* orthorhombic PbSc2S4 (lead scandium sulfide) [Pnma], temperature: 300: Boltzmann equation in PET-OMAD, on a structure that the potential relaxed and DFT didn't off-diagonal share of the lattice thermal conductivity at 300 K in an MLIP-based BTE calculation 33 %, 4ph share of the total scattering rate of heat-carrying phonons at 300 K (phonon BTE with an ML potential) 17 %, phonon mean-free-path at a normalised accumulated thermal conductivity of 0.5 at 300 K (Peierls–Boltzmann equation, ML interatomic potential) 2.3 nm
* monoclinic Bi2IBr [C2/m]: r²SCAN+rVV10 calculated energy gap 0.78 eV; vs experiment: BiBr0.5I0.5 (alloy, C2/m): band gap 0.1 eV (77 K, laser ARPES on cleaved)
* cubic Hf2TcOs intermetallic [Fm-3m]: phonons alone in r²SCAN, at 300 K electronic mean free path ℓ at T = 300 K calculated with r²SCAN 14.6 nm
* tetragonal LiZrPt2 intermetallic [P4/mmm]: r2SCAN calculated density 12.57 g/cm³, energy above the lowest-energy combination of other phases 32 meV per atom, E_coh 5.61 eV/atom, Fermi-level density of states 0.31 per eV per atom
* SrS3O10 [P1]: HSE06 calculated E_g^dir 7.55 eV
* tetragonal Pt2Ge (platinum germanide) [I4/mmm]: PBEsol formation energy -0.40 eV/atom
* 2H-WSeS: r²SCAN+D4 m_e* 0.55 mₑ
* rhombohedral SrCaNF [R3m]: r2SCAN maximum electromechanical coupling coefficient k_t² 3.4 %, highest longitudinal piezoelectric charge constant 11.9 pC/N, e_33,max 0.80 C m⁻², maximum effective transverse piezoelectric coefficient e31,f 0.65 C m⁻², highest longitudinal piezoelectric g constant 65.4 mV m/N, highest thin-film figure of merit for energy harvesting (e31,f²/ε) 2.3 GPa
* orthorhombic CuAlTeSe [Pmm2], temperature: 300, carriers: holes, doping: 19: AMSET in r²SCAN with spin-orbit coupling μ_p at 300 K from AMSET 143 cm²/(V s), AMSET-predicted Seebeck coefficient α at n_h = 10¹⁹ cm⁻³ and T = 300 K 300 uV/K, maximum p-type power factor at 300 K from AMSET 19.1 μW/(cm K²)
* monoclinic InSe, start: r²SCAN: GW (G₀W₀@r²SCAN) calculated energy gap 1.72 eV; vs experiment: InSe (phase not stated): band gap 1.2 eV (direct, bulk)
* tetragonal CaCoC (calcium cobalt carbide) [P42/mmc]: r2SCAN calculated density 3.77 g/cm³, energy above the lowest-energy combination of other phases 232 meV per atom, E_coh 4.73 eV/atom, Fermi-level density of states 0.03 per eV per atom
* orthorhombic SbSCl [Pna21]: an independent-particle absorption spectrum (r²SCAN+D4, shifted to HSE06's gap) ε_∞ (IPA) 6.93, polarization anisotropy of the absorption onset 0.12 eV, calculated absorption onset relative to the band gap 0.38 eV
* rhombohedral SrPbO3 (strontium lead oxide) [R3c]: an optimally tuned hybrid with spin-orbit coupling calculated energy gap 1.53 eV; vs experiment: SrPbO3 (Pnma): band gap 1.76 eV (optical)
* KGaAs [P4/nmm]: r2SCAN magnetic moment 0.00 μB per atom
* triclinic KBa2NbS4F2 [P-1]: r²SCAN+rVV10 with independent particles and HSE06's gap ε_∞ (IPA) 4.18, Abbe number (ν_d) 12.0, polarization anisotropy of the absorption onset 0.29 eV, photovoltaic efficiency limit for an absorber thickness of 500 nm 1.4 %, absorption coefficient at 589 nm 0.00 per μm
* LaIrGe [I41md], element: Ge: r²SCAN, harmonic RMS displacement of Ge along one axis at 298 K (r2SCAN) 0.093 Å
* rhombohedral ThVN3 (thorium vanadium nitride) [R3c]: r2SCAN volume per atom 11.9 Å^3/atom
* rhombohedral Na4HgSb2 (sodium mercury antimonide) [R-3m]: r²SCAN+rVV10 magnetic moment 0.00 μB per atom
* tetragonal LuBi2O4I [P4/mmm]: r2SCAN high-frequency dielectric constant ε_∞ (r2SCAN) 6.03
* orthorhombic NaBaFeH7 (sodium barium iron hydride) [Pmn21]: PBEsol volume per atom 11.1 Å^3/atom
* rhombohedral Tl3Sb (thallium antimonide) [R-3c]: PBEsol with the coupling to phonons electronic heat capacity coefficient γ_el 8.81 mJ/(mol K²)
* erniggliite (Tl2SnAs2S6): r2SCAN m_e* 0.40 mₑ
* tetragonal TiTaH4 (titanium tantalum hydride) [P4/mmm]: r2SCAN magnetic moment 0.00 μB per atom
* Ti2ZnAl5 [I4/mmm]: r2SCAN magnetic moment 0.00 μB per atom